Computed values

formula; space group; case; theory; V/N [Å³/atom]; lab value
FeSi-type ruthenium monosilicide; P213; -; r2SCAN; 13.0; -
chalcopyrite copper gallium diselenide; -; +1.5% biaxial strain in the (001) plane; LDA; 21.2; unstrained CuGaSe2 (I-42d): volume 21.76 Å³/atom (293 K, diffraction)